First-principles data

Formula & Symmetry & System & Theory & Remark & Result & measured \\
\hline
K2NiF4-type calcium orthosilicate & - & Bi replacing Ca, on 1 of 18 sublattice sites & r²SCAN0 & doubtful: the cell isn't fully relaxed & calculated widest gap near the Fermi level 4.891 eV; calculated gap between filled and empty levels 0.000 eV; net spin moment of the cell 1 μB; largest spin moment on one atom 0.175 μB & - \\
Ca2YAgSe4 & P2/m & neutral Ca vacancy (site 2 of 2), 32-atom cell & HSE03 & - & calculated widest gap near the Fermi level 0.786 eV; calculated gap between filled and empty levels 0.053 eV & - \\
MgZrIrAl & No. 216 & Y replacing Zr, on 1 of 8 sublattice sites & MS1 & - & calculated widest gap near the Fermi level 0.875 eV; calculated gap between filled and empty levels 0.000 eV & - \\
MgLa2GeO6 & R-3 & Si substituting for Ge, 1 in 4 & PBEsol & - & calculated widest gap near the Fermi level 4.314 eV; calculated gap between filled and empty levels 4.314 eV & - \\
α-NiMoO4 & C2/m & - & HSE03 & - & calculated widest gap near the Fermi level 3.715 eV; calculated gap between filled and empty levels 3.715 eV; largest spin moment on one atom 1.714 μB & band gap = 2.35 eV (monoclinic alpha-NiMoO4, powder, UV-Vis absorption), ordered moment = 1.45 μB (for Ni, 1.5 K, neutron powder diffraction) \\
Mg$_3$Cd$_3$S$_2$Te$_4$ & No. 1 & Cl replacing S (next to 2 Cd and 2 Mg), on 1 of 6 sublattice sites & r2SCAN & - & calculated widest gap near the Fermi level 1.411 eV; calculated gap between filled and empty levels 0.000 eV & - \\
Sr$_3$GeO & No. 62 & - & HSE06 & - & calculated widest gap near the Fermi level 0.743 eV; calculated gap between filled and empty levels 0.743 eV & - \\
Li$_2$CaMgCl$_6$ & No. 146 & Zn replacing Mg, on 1 of 4 sublattice sites & HSE06 & - & calculated widest gap near the Fermi level 6.229 eV; calculated gap between filled and empty levels 6.229 eV & - \\
RbClF & I4/mmm & - & HSE06 & - & calculated widest gap near the Fermi level 4.671 eV; calculated gap between filled and empty levels 4.671 eV & - \\
thortveitite-type indium digermanate & No. 12 & - & HSE12s & - & calculated widest gap near the Fermi level 4.231 eV; calculated gap between filled and empty levels 4.231 eV & band gap = 4.43 eV \\
In$_5$GaP$_4$As$_2$ & No. 156 & neutral As self-interstitial, periodic cell with 36 atoms & r²SCAN0 & - & calculated widest gap near the Fermi level 0.208 eV; calculated gap between filled and empty levels 0.000 eV & - \\
GaB$_5$P$_6$ & No. 1 & Ge replacing B (site 3 of 5), on 1 of 10 sublattice sites & HSE06 & - & calculated widest gap near the Fermi level 0.305 eV; calculated gap between filled and empty levels 0.000 eV & - \\
silver(I) disulfate (Ag$_2$S$_2$O$_7$) & No. 2 & Se replacing O (site 4 of 7), doped with 3.57% selenium & HLE17 & - & calculated widest gap near the Fermi level 2.806 eV; calculated gap between filled and empty levels 2.806 eV & - \\
MgCd6Te7 & Cm & Ga substituting for Cd (site 3 of 3), 1 in 12 & HSE06 & - & calculated widest gap near the Fermi level 1.173 eV; calculated gap between filled and empty levels 0.000 eV & - \\
platinum(IV) selenide (PtSe$_2$) & - & Cl replacing Se in a sheet, doped with 12.5% chlorine & HSE06 & - & calculated widest gap near the Fermi level 1.310 eV; calculated gap between filled and empty levels 0.000 eV & - \\
dicesium manganese tetrachloride (Cs$_2$MnCl$_4$) & No. 12 & neutral Mn self-interstitial, periodic cell with 28 atoms & PBEsol & doubtful: the moment doesn't fit the electron count, so bands are partly filled on this k-mesh & calculated widest gap near the Fermi level 0.966 eV; calculated gap between filled and empty levels 0.000 eV & - \\